DFT results

SnHfSe2Te2 (P-3m1) (-1.2% strain applied along the [0001] axis) was studied in HSE06+D3(BJ), where its average volume per atom equals 26 Å^3/atom. ordered In0.75Ga0.25Bi (P-43m) was studied in PET-MAD-S 1.6 (machine-learned potential), where its average volume per atom equals 37 Å^3/atom. Within HSE06, ZnInScMg (Pmmm) is found to have an average volume per atom of 20 Å^3/atom. Within r²SCAN, NbTiSr2O6 (I4/m) (+1% strain applied along the [110] axis) is found to have an average volume per atom of 13 Å^3/atom. Within HSE06, CdBa4 (P-1) is found to have an average volume per atom of 55 Å^3/atom. YSrBa2 (Pmmm) was studied in r²SCAN, where its average volume per atom equals 50 Å^3/atom. Within MACE-MPA-0 (machine-learned potential), In3Al2ScSe6 (Cm) is found to have an average volume per atom of 25 Å^3/atom. ordered Zn0.25Hg0.75Te (R3m) was studied in r²SCAN, where its average volume per atom equals 34 Å^3/atom. Within LDA, ordered Sn0.25Ge0.375Si0.375 (Cmm2) is found to have an average volume per atom of 23 Å^3/atom. SnCdLi2Br6 (R3) (ε_biax = -0.75% in the (10-10) plane) was studied in rev-vdW-DF2, where its average volume per atom equals 28 Å^3/atom. Al2Ru3Mo (Cmmm) was studied in PBEsol, where its average volume per atom equals 14 Å^3/atom. Within LDA, Hf4Ge4SeS3 (I4mm) is found to have an average volume per atom of 17 Å^3/atom. CsSrH2F (P4/mmm) was studied in CHGNet 0.3.0 (machine-learned potential), where its average volume per atom equals 23 Å^3/atom. Within r²SCAN+D3(BJ), AuSbS2 (Pm) is found to have an average volume per atom of 26 Å^3/atom. Within r²SCAN, SiSSe (Cc) is found to have an average volume per atom of 24 Å^3/atom. Within r²SCAN+rVV10, MnGa2S4 (I-4) is found to have an average volume per atom of 21 Å^3/atom. As measured, MnGa2S4 (C2/c) has a volume of 20.77 Å³/atom (diffraction). Within SevenNet-l3i5 (machine-learned potential), InCaGeH (P3m1) (remark: doubtful: it relaxed to a cell whose proportions differ from the given one's by over 8%) is found to have an average volume per atom of 21 Å^3/atom. Within PBEsol, Sn3As2SeS5 (P1) (ε_biax = -0.5% in the (010) plane) is found to have an average volume per atom of 25 Å^3/atom. Ga2TeSH2 (P1) was studied in r²SCAN+D3(BJ), where its average volume per atom equals 21 Å^3/atom. NaCl-type indium monophosphide (-2.25% strain applied along the [111] axis) was studied in revTPSS, where its average volume per atom equals 20 Å^3/atom. Experimentally, unstrained InP (F-43m) has a volume of 25.27 Å³/atom (diffraction). Within PBEsol+D3(BJ), ordered HgSe0.2Te0.8 (Imm2) is found to have an average volume per atom of 33 Å^3/atom. Ni4PdPt (F-43m) was studied in r²SCAN+rVV10, where its average volume per atom equals 12 Å^3/atom. Within HSE06, KHBr2 (R-3m) (-1.2% strain applied along the [1-100] axis) is found to have an average volume per atom of 37 Å^3/atom. Within MS-B86bl, AlGaIn2Sb4 (I-4) is found to have an average volume per atom of 32 Å^3/atom. Within r²SCAN, nickel disilicide (Fm-3m) is found to have an average volume per atom of 13 Å^3/atom. Experiment gives NiSi2 (Fm-3m) a volume of 13.17 Å³/atom (diffraction). Ga5PtSc3 (P-62m) was studied in HSE06, where its average volume per atom equals 18 Å^3/atom. Within AM05, lanthanum scandium oxide (P6_3/mmc) is found to have an average volume per atom of 15 Å^3/atom. Experimentally, LaScO3 (Pnma) has a volume of 13.31 Å³/atom (diffraction). palladium monosilicide (P4/nmm) was studied in r²SCAN, where its average volume per atom equals 14 Å^3/atom. Measurements on PdSi (Pnma) find a volume of 14.65 Å³/atom (diffraction). elemental silicon-III (ε_biax = +0.5% in the (110) plane) was studied in r²SCAN, where its average volume per atom equals 18 Å^3/atom. Measurements on unstrained Si (Ia-3) find a volume of 18.26 Å³/atom (diffraction). Within HISS, Cd5S2Se2Te (R3m) is found to have an average volume per atom of 23 Å^3/atom. Within r²SCAN, OsThH6 (R-3m) (at a pressure of 6 GPa) is found to have an average volume per atom of 8 Å^3/atom. Cd2PbSrO2S2 (P3m1) was studied in rev-vdW-DF2, where its average volume per atom equals 22 Å^3/atom.